Simulation summary

crystal	symmetry	case	method	remark	result	expt.
Sn$_{2}$GeRuS$_{4}$	Cmc2$_{1}$	temperature: 300	Boltzmann equation in the hybrid HSE06	-	Tr(κ$_{ph}$)/3 at 300 K at the HSE06 level 4.3 W m⁻¹ K⁻¹; κ$_{L}$ along the lowest-κ direction at 300 K (HSE06, BTE) 3.75 W m⁻¹ K⁻¹; highest-to-lowest directional ratio of lattice thermal conductivity κ$_{l}$ at 300 K obtained by solving the BTE with HSE06 1.24; mean frequency-normalised phonon linewidth at 300 K from HSE06 Boltzmann transport 1.50 %; ratio of coherences' conductivity κ$_{C}$ to total lattice thermal conductivity at 300 K (Boltzmann equation, HSE06) 3.00 %	-
BaSr2HgHf2Zr2O12	C2	temperature: 300	Boltzmann equation in PET-MAD, on a structure that the potential relaxed and DFT didn't	-	direction-averaged lattice thermal conductivity at 300 K from the phonon BTE with a machine-learning interatomic potential 1.75 W m⁻¹ K⁻¹; largest principal value of the lattice thermal conductivity tensor at 300 K (machine learning interatomic potential, phonon BTE) 1.84 W m⁻¹ K⁻¹; smallest eigenvalue of κ$_{lat}$ (ML potential, phonon BTE, T = 300 K) 1.65 W m⁻¹ K⁻¹; highest-to-lowest directional ratio of lattice thermal conductivity κ$_{l}$ at 300 K obtained by solving the BTE with a machine learning potential (MLP) 1.11; isotropic average of κ$_{l}$ at 300 K in the absence of isotopic disorder (MLFF-based Boltzmann transport calculation) 1.76 W m⁻¹ K⁻¹; phonon ⟨Γ/ω⟩ at 300 K (MLIP, BTE) 5.18 %	-
BaC$_{18}$H	P$\bar{6}$	-	DFT-r2SCAN	-	E$_{form}$ -0.08 eV/atom	-
Nb$_{2}$MoSb$_{2}$AsTe$_{4}$	I$\bar{4}$2m	(1 1 2)-oriented surface	r²SCAN+rVV10	may be polar	surface energy per unit area 1.06 J/m2	-
Sr$_{6}$ScGa(BO$_{3}$)$_{6}$	R$\bar{3}$	(10$\bar{1}$0)-oriented surface	DFT-r2SCAN	-	surface energy per unit area 1.12 J/m2	-
ordered Cs$_{0.875}$Li$_{0.125}$Pb	C2/c	-	DFT-HSE06	-	theoretical VBM–CBM gap 0.97 eV	-
Ag4Hg3ZnAu4O16	P-4	-	Meep, on r²SCAN+rVV10 with the gap of HSE06	-	metalens zone efficiency at 633 nm 30 %	-
Zn$_{3}$SeS$_{2}$	Cmc2$_{1}$	-	DFT-r2SCAN	-	E$_{form}$ -0.93 eV/atom	-
B$_{4}$AsP$_{3}$	I$\bar{4}$2m	temperature: 300	DFT-HSE06	-	lattice thermal conductivity along the c axis at 300 K (BTE, HSE06) 287.81 W m⁻¹ K⁻¹	-
ordered Hg$_{0.5}$Zn$_{0.5}$O	I$\bar{4}$2d	-	r²SCAN with spin-orbit coupling	-	E$_{inv}$ (r2SCAN, negative for inverted bands) -0.77 eV	-
Ti$_{2}$TlC MAX phase	-	(10$\bar{1}$2)-oriented surface	DFT-r2SCAN	-	surface energy per unit area 1.92 J/m2	-
Ge2SeS	R3m	-	r²SCANh	-	theoretical smallest valence-to-conduction band separation at the same k-point 2.52 eV; mass per unit volume 3.86 g/cm^3; formation energy with respect to competing phases 114 meV per atom	Ge2SeS (alloy, Pnma): smallest direct gap = 1.38 eV (polarised absorption and photoreflectance)
Be$_{2}$PoTe	P3m1	-	r²SCAN+rVV10	-	average volume per atom 23.7 A^3/atom	-
SnP$_{2}$Se$_{3}$S$_{3}$	R3	-	DD-r²SCANH with spin-orbit coupling	-	DD-r²SCANH E$_{g}$(min. direct) − E$_{g}$(fundamental) 0.06 eV	-
NiAs-type BeTe	-	-	DFT-r2SCAN	-	intermediate principal plasma energy normalized to the largest 0.69; solar absorptance α$_{s}$ (flat surface) 57 %; visible light transmittance of a film 200 nm thick 0.00 %; plasmonic figure of merit −ε′/ε″ at 555 nm 0.00; spectral reflectance at 555 nm 55 %; reflectivity difference ΔR between polarisations at λ = 555 nm 12 points	-
half-Heusler TiCoSb	F$\bar{4}$3m	-	strained cells' levels (r²SCAN, without spin-orbit coupling)	-	hole deformation potential 1.6 eV	-
Bi$_{4}$Ti$_{3}$O$_{12}$	I$\bar{4}$3d	-	DFT-PBEsol	-	bulk modulus 44 GPa	-
PbBi$_{4}$Mg$_{2}$Ti$_{3}$O$_{15}$	P1	-	DFT-HSE06	-	E$_{form}$ -2.14 eV/atom	-
Sc3TiRh4AsTe3	P-42m	gap: G0W0, wavelength: 365, period: 100, width: 30, height: 150	Meep, on r²SCAN with the gap of G0W0 from r²SCAN	-	WGP ER (λ = 365 nm) 36.1 dB; optical transmission through the wire-grid polarizer (WGP) at 365 nm 63 %	-
CuGaAlF$_{7}$	Imma	-	the Bethe-Salpeter equation (on r²SCAN's bands)	-	lowest singlet exciton binding energy from the Bethe–Salpeter equation 1.797 eV; singlet–triplet energy gap ΔE$_{ST}$ 780.2 meV; oscillator strength f of the lowest-energy bright exciton, maximized over light polarization 1.2 per nm³; total oscillator strength f$_{tot}$ of the first bright exciton 0.40 per nm³; energy difference ΔE between the first non-dark singlet state and the lowest singlet state 1197 meV; E(first bright exciton) − E(S$_{1}$) 1197 meV	-
ordered SnAs$_{1.5}$P$_{0.5}$	Imm2	temperature: 900, bands: hse06, carriers: holes, doping: 19	phonons at Γ and the response to a field (r²SCAN+rVV10)	-	DC dielectric constant specified in the AMSET settings 16.4; effective phonon energy for polar optical scattering 23 meV	-
MnCu$_{3}$	Pm$\bar{3}$m	-	phonons alone in PBEsol, with the spins held in order, at 300 K	-	phonon-limited electron mean free path at 300 K 7.4 nm; phonon-limited electrical resistivity at 300 K 15.15 micro-ohm cm	-
gamma-TeO2	P212121	-	DFT-HSE06	-	theoretical VBM–CBM gap 4.25 eV	TeO2 (P41212): band gap = 3.58 eV (powder, 295 K, diffuse reflectance)
ordered Ga$_{0.5}$Al$_{1.5}$O$_{3}$	R3	temperature: 300, grain: 20	DFT-r2SCAN	-	lattice thermal conductivity along the most conductive direction at 300 K (BTE, r2SCAN) 19.60 W m⁻¹ K⁻¹; isotopically pure average lattice thermal conductivity at 300 K (r2SCAN, BTE) 18.73 W m⁻¹ K⁻¹; fractional four-phonon contribution to the inverse lifetime of heat-carrying phonons at 300 K from Boltzmann transport theory at the r2SCAN level 2.7 %; phonon mean free path at 50% cumulative lattice thermal conductivity at 300 K (BTE, r2SCAN) 80.1 nm; κ$_{L}$ along a at 300 K (BTE, r2SCAN) 18.11 W m⁻¹ K⁻¹; component of the lattice thermal conductivity tensor along b at 300 K (DFT-r2SCAN, BTE) 18.11 W m⁻¹ K⁻¹	-